{"compound": "Hg2STe", "space_group": "P3m1", "system": "at 1.5 GPa", "method": "DFT-PBE", "mean atomic volume [Å³/atom]": 31}
{"compound": "KCoF3", "space_group": "P4/mmm", "system": "-3% uniaxial strain along [100]", "method": "DFT-PBEsol", "mean atomic volume [Å³/atom]": 13, "measured": "unstrained KCoF3 (Pm-3m): volume = 13.49 Å³/atom (diffraction)"}
{"compound": "L12 PtAu3", "system": "-1% strain applied along the [111] axis", "method": "DFT-r2SCAN", "mean atomic volume [Å³/atom]": 17}
{"compound": "rhombohedral MgBe4Au3", "space_group": "R3, rhombohedral", "method": "DFT-r2SCAN", "mean atomic volume [Å³/atom]": 13}
{"compound": "TiMo2Ni9", "space_group": "R3m", "system": "+0.5% uniaxial strain along [0001]", "method": "EAM (force field)", "mean atomic volume [Å³/atom]": 12}
{"compound": "WMoSe4", "space_group": "P-6m2", "method": "rev-vdW-DF2", "mean atomic volume [Å³/atom]": 21}
{"compound": "hexagonal MgY", "space_group": "P-6m2, hexagonal", "method": "PET-OMat-S (machine-learned potential)", "mean atomic volume [Å³/atom]": 28, "measured": "MgY (Pm-3m): volume = 27.65 Å³/atom (diffraction)"}
{"compound": "orthorhombic ordered Zr0.75Ti0.25O2", "space_group": "Amm2, orthorhombic", "method": "DFT-PBEsol", "mean atomic volume [Å³/atom]": 11}
{"compound": "hexagonal Hf2Ti3Ni3Ga", "space_group": "P63/mcm, hexagonal", "method": "DFT-PBE", "mean atomic volume [Å³/atom]": 16}
{"compound": "rhombohedral MnSnTe3", "space_group": "R3, rhombohedral", "method": "MACE-MPA-0 (machine-learned potential)", "remark": "doubtful: it relaxed to a cell whose proportions differ from the given one's by over 8%", "mean atomic volume [Å³/atom]": 31}
{"compound": "hexagonal ordered ZrTa0.5Nb0.5N2", "space_group": "P-6m2, hexagonal", "method": "DFT-PBEsol", "mean atomic volume [Å³/atom]": 11}
{"compound": "zinc-blende ZnSe", "space_group": "F-43m", "method": "AM05", "mean atomic volume [Å³/atom]": 23, "measured": "volume = 22.76 Å³/atom (diffraction)"}